Simulation summary

In the lab, KCdCO3F (P-6m2) shows an optical gap of 5.46 eV (powder, UV-vis diffuse reflectance).
Task: estimate the DD-RSH-CAM result for KCdCO₃F [P-6c2, No. 188].
Answer: calculated max. energy gap near E_F 8.156 eV and calculated HOMO-LUMO gap 8.156 eV

Task: estimate the r2SCAN meta-GGA result for a Ru-on-Ir substitution (Ru_Ir) (site 1 of 3) in Ir₃PtGe₄ [Pm, No. 6] (1/12 substitution).
Answer: density of states within about 0.4 eV of the Fermi energy 0.380 states/eV per atom